First-principles data

- Li2AgAuPd2O4 in Pmm2, m/n superlattice, m = 1, n = 1: HSE06@PBE calculated Eg 1.36 eV
- B2 CsI: LDA calculated Eg 3.65 eV [lab value: band gap = 6.4 eV (host lattice of activated phosphor)]
- LiGaSeS in P2/c, m/n superlattice, m = 2, n = 2: GGA-PBE calculated Eg 0.96 eV
- TiTaWVC2 in Pm, m/n superlattice, m = 2, n = 2: GGA-PBE calculated Eg 0.00 eV
- GaS, freestanding sheet, 180°-twisted bilayer, S-on-Ga stacking: HSE06@PBE calculated Eg 2.82 eV
- WSeS in P-3m1, 2 + 2 superlattice: HSE06@PBE calculated Eg 1.17 eV [lab value: WSeS (P3m1): optical gap = 1.9 eV (film, 1 layer, 0 K, photoluminescence)]
- CdNiO2 in P3m1: rSCAN calculated Eg 0.00 eV
- CeCuSn in P63/mmc: r²SCAN calculated Eg 0.00 eV
- Li3PSe4 in I-42m: HSE06@PBE calculated Eg 2.86 eV
- wurtzite AlAs in P63mc: HSE calculated Eg 2.44 eV [lab value: AlAs (F-43m): band gap = 2.16 eV (approximate)]
- InPN2, sheet, two layers, parallel, N over N: LDA calculated Eg 0.00 eV
- EuCd2SbAs in P3m1, m/n superlattice, m = 1, n = 1: RPBE calculated Eg 0.00 eV
- SnBiSbTe4, freestanding sheet, bilayer, 0° twist, Te over deeper-lying Te: optB88-vdW calculated Eg 0.46 eV
- WSe2, sheet, two layers, turned 180°, Se over Se: HSE06@PBE calculated Eg 2.04 eV
- Bi2S3, sheet: LDA calculated Eg 0.98 eV
- alpha-SnSe in Pnma: rVV10 calculated Eg 0.54 eV [lab value: band gap = 0.9 eV (orthorhombic GeS type)]